Calculated properties

ordered In0.4Ga0.6P0.4As0.6 (Imm2) by PBEsol (remark: without LO-TO splitting) => highest optical phonon frequency at Γ 341 cm^-1
TaGe2 (P6222), at 10 GPa by PBEsol (remark: without LO-TO splitting) => highest optical phonon frequency at Γ 273 cm^-1
CdZn2SeTeS (Cm) by PET-OMat-S (machine-learned potential) (remark: without LO-TO splitting) => highest optical phonon frequency at Γ 280 cm^-1
ordered MgS0.5Te0.5 (P3m1), ε_[0001] = -3%, uniaxial by r2SCAN (remark: without LO-TO splitting) => highest optical phonon frequency at Γ 378 cm^-1
Zr2V2CN (P2/m) by PBEsol (remark: without LO-TO splitting) => highest optical phonon frequency at Γ 664 cm^-1
Cu2ZnSiSe2Te2 (Fmm2), +2% uniaxial strain along [001], other dimensions held by PET-OMAD-S (machine-learned potential) (remark: without LO-TO splitting) => highest optical phonon frequency at Γ 358 cm^-1
Na2CdSTe (P3m1), applied [1-100]–[0001] shear of +3.38% by SOGGA (remark: without LO-TO splitting) => highest optical phonon frequency at Γ 259 cm^-1
In2Ga2AlAs5 (R3m) by PBEsol (remark: without LO-TO splitting) => highest optical phonon frequency at Γ 356 cm^-1
ordered GeS0.5Te0.5 (R3m), at 2 GPa by r2SCAN+rVV10 (remark: without LO-TO splitting) => highest optical phonon frequency at Γ 230 cm^-1
In5B2AsSb6 (R3m) by PET-OMAD-S (machine-learned potential) (remark: without LO-TO splitting) => highest optical phonon frequency at Γ 569 cm^-1
Y4CuZn (P4/mmm) by PBEsol (remark: without LO-TO splitting) => highest optical phonon frequency at Γ 148 cm^-1
CsHBrI (Pm) by r2SCAN (remark: without LO-TO splitting) => highest optical phonon frequency at Γ 1066 cm^-1
Ti2Nb4C3 (P-3m1) by PBEsol (remark: without LO-TO splitting) => highest optical phonon frequency at Γ 646 cm^-1
SbI3Br2Cl6 (P-1), at 6 GPa by LDA (remark: without LO-TO splitting) => highest optical phonon frequency at Γ 350 cm^-1
TiSnTe4 (P3m1), (0001) plane strained biaxially by +1.5% by rVV10 (remark: without LO-TO splitting) => highest optical phonon frequency at Γ 208 cm^-1
ordered RbVBr2.5Cl0.5 (Amm2) by PET-OMat-S (machine-learned potential) (remark: not the ground state; without LO-TO splitting) => highest optical phonon frequency at Γ 286 cm^-1
Nb2AuC (R-3m), (10-10) plane strained biaxially by +0.5% by PBEsol (remark: without LO-TO splitting) => highest optical phonon frequency at Γ 668 cm^-1
LaBiAl2O6 (R3), +3% biaxial strain in the (0001) plane, other dimensions held by PBEsol (remark: without LO-TO splitting) => highest optical phonon frequency at Γ 671 cm^-1
zirconium(IV) sulfide (ZrS2) (R-3m) by vdW-DF-cx (remark: without LO-TO splitting) => highest optical phonon frequency at Γ 321 cm^-1; vs experiment: ZrS2 (1T trigonal, P-3m1): highest zone-centre phonon 334 cm⁻¹ (300 K, micro-Raman spectroscopy)
MgIrGa (I4mm), (001) plane strained biaxially by +2% by LDA (remark: without LO-TO splitting) => highest optical phonon frequency at Γ 335 cm^-1
InAl4SbAs4 (R3m), +0.5% biaxial strain in the (11-20) plane by r2SCAN (remark: without LO-TO splitting) => highest optical phonon frequency at Γ 376 cm^-1
Ti3Zn2Al (Cmmm) by r2SCAN (remark: without LO-TO splitting) => highest optical phonon frequency at Γ 337 cm^-1
N2H8AtCl (F-43m) by r2SCAN+D3(BJ) (remark: without LO-TO splitting) => highest optical phonon frequency at Γ 3280 cm^-1
HgSnSeTe (P3m1) by PET-OMat-S (machine-learned potential) (remark: without LO-TO splitting) => highest optical phonon frequency at Γ 156 cm^-1
CaMnRhP2 (I-4m2), ε_[100] = -0.5%, uniaxial by r2SCAN (remark: without LO-TO splitting) => highest optical phonon frequency at Γ 394 cm^-1
RbVF6 (R-3m) by PBEsol (remark: without LO-TO splitting) => highest optical phonon frequency at Γ 654 cm^-1
Cr2InB2 (Cmmm), ε_[010] = +4.5%, uniaxial by PBEsol (remark: without LO-TO splitting) => highest optical phonon frequency at Γ 918 cm^-1
Pb4CdSnSe6 (P-3m1) by PBEsol (remark: without LO-TO splitting) => highest optical phonon frequency at Γ 157 cm^-1
CaZn5S4Se2 (P3m1) by r2SCAN (remark: without LO-TO splitting) => highest optical phonon frequency at Γ 342 cm^-1
barium tin oxide (BaSnO3) (C2/m), fixed PbSnO3 cell by r2SCAN+rVV10 (remark: without LO-TO splitting) => highest optical phonon frequency at Γ 688 cm^-1; vs experiment: BaSnO3 (cubic perovskite, Pm-3m): highest zone-centre phonon 723 cm⁻¹ (single crystal, LO3 mode, flux-grown, far-IR spectroscopy)
Pd9InSb2 (P-3m1), fixed Ni9InSb2 cell by r2SCAN (remark: without LO-TO splitting) => highest optical phonon frequency at Γ 342 cm^-1
Al7P2As3Sb2 (R3m), (10-10) plane strained biaxially by -1.5% by r2SCAN (remark: without LO-TO splitting) => highest optical phonon frequency at Γ 462 cm^-1